First-principles data

Crystal  Space group  System  lab value  Method  Remark  Result
CuCd₂As₂O₈  P1̄  -  -  B3LYP  -  largest local magnetic moment (spin contribution) 0.713 Bohr magnetons
Ba2LaRuO6  R-3  +1% uniaxial strain along [0001]  unstrained Ba2LaRuO6 (P-1): ordered moment 1.96 μB (powder, for Ru, neutron diffraction)  r²SCAN+SOC  not the ground state  largest local magnetic moment (spin contribution) 2.087 Bohr magnetons; largest single-atom μ_orb (magnitude) 0.023 Bohr magnetons